Calculated properties

| crystal | space group | system | method | remark | result | expt. |
|---|---|---|---|---|---|---|
| CoNiO2 | No. 166 | - | DFT (PBE) | doubtful | electronic density of states near the Fermi level (within about 0.2 eV) 0.344 states/eV per atom | - |
| C | No. 166 | 2D sheet, N = 3 layers | DFT (r2SCAN) | doubtful | work function Φ 4.4 eV | C (graphene, P63/mmc): work function 4.6 eV (monolayer) |
| Ag3CdMg2 | No. 164 | - | DFT (PBE) | - | density 7.152 g cm⁻³; mean nearest-neighbor separation 2.863 Å; cell length a 4.728 Å; lattice constant c 5.811 Å; mean interatomic distance between magnesium and its 8 nearest neighbouring atoms 2.887 Å; mean interatomic distance between cadmium and its 8 nearest neighbouring atoms 2.927 Å | - |
| Ni3Si | No. 221 | - | DFT (LDA) | - | avg. Fermi velocity vF 1.642 10⁵ m/s | - |
| HfSnO4 | Cmmm | - | HSE06@PBE | - | calculated largest energy gap near the Fermi level 4.179 eV; calculated ε(lowest unoccupied) − ε(highest occupied) 4.179 eV | - |
| In6PSb5 | P-3m1 | - | DFT (PBE) | - | V/N 28 Å^3/atom | - |
| HfTiCN | No. 99 | - | DFT (PBEsol) | - | ΔHf -1.5 eV per atom | - |
| TaNb2VP4 | Cm | - | DFT (LDA) | doubtful: it includes the strain energy of another functional's geometry | enthalpy of mixing ΔH_mix from the Cm end members TaNb3P4 and TaV3P4 15.66 meV per atom | - |
| ordered SnS0.5Se1.5 | No. 11 | - | rev-vdW-DF2 | - | V/N 25 Å^3/atom | - |
| Mo2S2SeTe | No. 156 | substitutional P impurity at the S site (site 2 of 2), substitution level 1/8 | PET-OMat-S+D3(BJ) (machine-learned potential) | - | substitution energy 1.5 eV | - |
| HfTeSe | No. 156 | substitutional S impurity at the Se site, substitution level 1/9 | LAK | - | electronic density of states near the Fermi level (within about 0.4 eV) 0.142 states/eV per atom | - |
| In4AgNi | No. 97 | - | DFT (PBEsol) | - | ΔHf -0.1 eV per atom | - |
| pyrite-type AuSb2 | - | - | r²SCAN+rVV10 | - | electronic density of states near the Fermi level (within about 0.4 eV) 0.389 states/eV per atom | - |
| Zn5MnSe6 | No. 25 | substitutional Te impurity at the Se site (site 4 of 4), substitution level 1/12 | hybrid DFT (HSE06) | - | calculated largest energy gap near the Fermi level 1.610 eV; calculated ε(lowest unoccupied) − ε(highest occupied) 1.610 eV; M_tot per cell 10 Bohr magnetons; highest spin magnetic moment among all atomic sites 4.456 Bohr magnetons | - |
| Mg2Sr | No. 194 | neutral O interstitial, magnesium-rich, 36 atoms/cell | DFT (PBE) | doubtful: it includes the strain energy of another functional's geometry | formation energy -4.5 eV | - |
| NaGe3P3 | No. 26 | neutral Ge vacancy (next to 1 Ge and 2 P), 28-atom host supercell | DFT (PBE) | doubtful: the cell, or its vacuum, may be too small for this result | mean outward displacement of first-shell atoms from the defect site 0.344 Å; maximum host-atom displacement Δr_max 0.747 Å | - |
| Pb2CGe | R3m | - | SevenNet-l3i5 (machine-learned potential) | - | B0 42 GPa | - |
| galena (PbS) | Fm-3m | (110) surface, 6.4 Å film | rSCAN | - | work function Φ 4.4 eV | PbS (Fm-3m): work function 4.8 eV |
| WSnO5 | No. 6 | - | DFT (r2SCAN) | - | cell length a 6.338 Å; b 3.767 Å; lattice constant c 7.513 Å; density 7.086 g cm⁻³; mean nearest-neighbor separation 1.889 Å; angle between the a and c axes of the conventional cell 91.63 ° | - |
| ordered W0.5Mo0.5O3 | No. 6 | 2D sheet, 1L nanosheet | vdW-DF-C09 | - | ΔHf -2.1 eV per atom | - |
| thortveitite-type Cd2As2O7 | - | (110) slab, 10.9-Å-thick slab | r²SCAN+rVV10 | - | ionisation energy 7.6 eV | - |
| Ga2Y | No. 191 | neutral Ga vacancy, yttrium-rich, 24 atoms/cell | DFT (PBEsol) | - | formation energy 0.6 eV | - |
| Al2InSb3 | No. 156 | (11-20) slab, 9.0-Å-thick slab | DFT (PBE) | - | mean nearest-neighbor separation 2.714 Å; film thickness measured between the outermost atomic centers 7.747 Å; minimum atomic pair distance r_min 2.674 Å | - |
| Nb4CN | P21/m | (010) surface, 9.3 Å film | DFT (PBEsol) | - | surface formation energy 3.1 J/m2 | - |